DFT results

tetragonal TiRhCuSi2 in I-4m2 was studied in DFT (r2SCAN), where its mean atomic volume equals 14 Å³/atom. orthorhombic TiRu2NiAl2 in Cmmm was studied in DFT (r2SCAN), where its mean atomic volume equals 13 Å³/atom. monoclinic LaSb2 in P21/c was studied in SevenNet-0 (machine-learned potential) (remark: doubtful), where its mean atomic volume equals 31 Å³/atom. When unstrained Cu3Sn (Cmcm) is measured, the volume is 14.29 Å³/atom (293 K, diffraction). hexagonal Cu3Sn in P63/mmc (+1% biaxial strain in the (0001) plane) was studied in DFT (r2SCAN), where its mean atomic volume equals 14 Å³/atom. AuCuInGaSe4 in I-4 was studied in optPBE-vdW, where its mean atomic volume equals 26 Å³/atom. orthorhombic YPd in Cmcm (-1.2% uniaxial strain along [010]) was studied in MEAM (force field), where its mean atomic volume equals 22 Å³/atom. Within PET-MAD-S 1.6 (machine-learned potential), orthorhombic ordered Mg0.25Zn0.75O in Cmmm is found to have a mean atomic volume of 10 Å³/atom. orthorhombic TiMo5 in Cmmm was studied in hybrid DFT (HSE06), where its mean atomic volume equals 15 Å³/atom.